According to DFT-PBEsol, tetragonal Ni4 Sm1 Sn2 (I4/mcm) has a mean atomic volume of 16.2 A^3/atom.
At the DFT-PBEsol level, monoclinic Nb1 Ni1 O4 (C2/m) shows a mean atomic volume of 11.9 A^3/atom.
According to PET-OMat-S (machine-learned potential), hexagonal In1 P1 (P6₃/mmc) has a mean atomic volume of 21.6 A^3/atom. Measurements on In1 P1 (F-43m) find a volume of 25.27 Å³/atom (diffraction).
According to rVV10, rhombohedral Cl1 H1 O1 Th1 (R3̄m) has a mean atomic volume of 17.0 A^3/atom.
According to GFN1-xTB (tight binding), 3R-WSe₂ (R3m) (remark: doubtful: it relaxed to a cell whose proportions differ from the given one's by over 8%) has a mean atomic volume of 18.7 A^3/atom. Experimentally, WSe2 (P63/mmc) has a volume of 20.15 Å³/atom (diffraction).
At the DFT-PBEsol level, tetragonal Ba3 In8 La2 Sr3 (I4/mmm) shows a mean atomic volume of 33.1 A^3/atom.
At the r2SCAN+D3(BJ) level, tetragonal Cd4 Mg4 S4 Se1 Te3 (I4/mmm) shows a mean atomic volume of 22.4 A^3/atom.
According to r2SCAN+rVV10, tetragonal Ag3 Mg2 Rh1 Sc2 (I4/mmm) has a mean atomic volume of 17.8 A^3/atom.
At the DFT-r2SCAN level, MgZnGa (P-6m2) shows a mean atomic volume of 17.4 A^3/atom.
According to PET-OMat-S+D3(BJ) (machine-learned potential), monoclinic S2 Te1 (C2) (remark: doubtful: it relaxed to a cell whose proportions differ from the given one's by over 8%) has a mean atomic volume of 24.7 A^3/atom.
According to DFT-r2SCAN, monoclinic Be5 Mn1 Te6 (Cm) has a mean atomic volume of 24.1 A^3/atom.
At the DFT-r2SCAN level, monoclinic Cu2 Hg1 S1 Se3 Sn1 (Cm) shows a mean atomic volume of 23.8 A^3/atom.
According to MACE-MPA-0 (machine-learned potential), hexagonal In1 Ti5 (P6̄2m) has a mean atomic volume of 17.9 A^3/atom.
According to Stillinger-Weber (force field), triclinic Cd1 S3 Se1 Zn3 (P1) has a mean atomic volume of 21.9 A^3/atom.
At the PET-MAD-S 1.6 (machine-learned potential) level, Cs2Ag2TiTe4 (P2) shows a mean atomic volume of 36.0 A^3/atom.
At the PET-MAD-S 1.6 (machine-learned potential) level, Hf3RhAu2Al3 (P-62m) shows a mean atomic volume of 17.5 A^3/atom.